Simulation summary

Ti2YLaO5S2 [#107]
functional: r2SCAN
bulk modulus: 133 GPa

PbP [#225]
functional: r2SCAN
bulk modulus: 66 GPa

delafossite CoCuO2 [#166]
functional: HSE06
ν of the strongest IR band at the HSE06 level: 616 cm-1
HSE06 integrated intensity of the strongest infrared band: 1238 km/mol per formula unit
volume-normalised total infrared band strength at the HSE06 level: 39.33 km/mol per Å³
fraction of the total IR intensity in the strongest line (HSE06): 80 %
frequency of the highest optical mode at Γ calculated with the HSE06 hybrid functional, neglecting LO–TO splitting: 752 cm-1

VZnCuO4 [#146], temperature: 300
functional: r2SCAN+U
largest eigenvalue of κ_lat (r2SCAN+U, phonon BTE, T = 300 K): 0.98 W/(m·K)
orientation-averaged κ_ph at 300 K with all elements monoisotopic (Boltzmann transport, r2SCAN with a Hubbard U correction): 0.77 W/(m·K)
r2SCAN+U BTE phonon MFP at 50% thermal conductivity accumulation at 300 K: 7.4 nm
r2SCAN+U phonon thermal conductivity in the a direction at 300 K from Boltzmann transport theory: 0.67 W/(m·K)
b-axis lattice thermal conductivity κ_l at T = 300 K from Boltzmann transport theory at the r²SCAN+U level: 0.67 W/(m·K)
lattice thermal conductivity along the c axis at 300 K (BTE, r2SCAN+U): 0.98 W/(m·K)

MoNb2Se [#129]
functional: PBEsol
volume per atom: 17.8 Å³ per atom

CdP2 [#33]
functional: r2SCAN+rVV10
volume per atom: 23.0 Å³ per atom
observed: volume = 23.07 Å³/atom (diffraction)

KAu3SnSi2Te6 [R3], (10-11) surface
functional: r2SCAN+rVV10
remark: may be polar
surface energy σ: 0.29 J m⁻²

Os2Pa [#227]
functional: r2SCAN
formation energy per atom: -0.28 eV atom⁻¹

In2PtLi [#225]
functional: r2SCAN+rVV10
net magnetization: 0.00 μB per atom

Zn4PtNi3 [#123]
functional: r2SCAN
bulk modulus: 177 GPa

Th3La2O9 [#119]
functional: HSE06
high-frequency relative permittivity: 4.08
frequency of the lowest Γ-point optical mode: 52 cm-1
highest phonon frequency at Γ with the non-analytical term correction: 596 cm-1

Pd2OCl2 [I41/amd]
functional: r2SCAN
bulk modulus: 55 GPa